* ordered AlP0.75As0.25 (space group R3m, #160): PET-MAD-S 1.6 (machine-learned potential) V/N 21.1 A^3/atom
* ordered Ga0.5Al0.5As (space group P3m1, #156), +2.4% uniaxial strain parallel to [0001]: GFN1-xTB (tight binding) V/N 23.1 A^3/atom
* B2 CuSc (space group Pm-3m, #221): DFT-r2SCAN V/N 17.0 A^3/atom; vs lab value: volume 17.26 Å³/atom (diffraction)
* B2AsSb (space group P-4m2, #115), -0.75% isotropic strain within the (001) plane: DFT-PBEsol V/N 15.5 A^3/atom
* hcp Mg (space group P63/mmc), +1.5% biaxial strain in the (0001) plane: SevenNet-l3i5 (machine-learned potential) V/N 23.2 A^3/atom; vs lab value: unstrained Mg (P63/mmc): volume 23.79 Å³/atom (diffraction)
* rock-salt TiC, -0.8% isotropic strain within the (001) plane: PET-OMat-S (machine-learned potential) V/N 10.1 A^3/atom; vs lab value: unstrained TiC (Fm-3m): volume 10.13 Å³/atom (diffraction)
* CdAg (space group Pm-3m): PET-OMAD-S (machine-learned potential) V/N 18.1 A^3/atom; vs lab value: volume 18.46 Å³/atom (diffraction)
* Y2C (space group R-3m, #166), -1.5% uniaxial strain parallel to [0001]: DFT-r2SCAN V/N 22.9 A^3/atom; vs lab value: unstrained Y2C (R-3m): volume 22.71 Å³/atom (diffraction)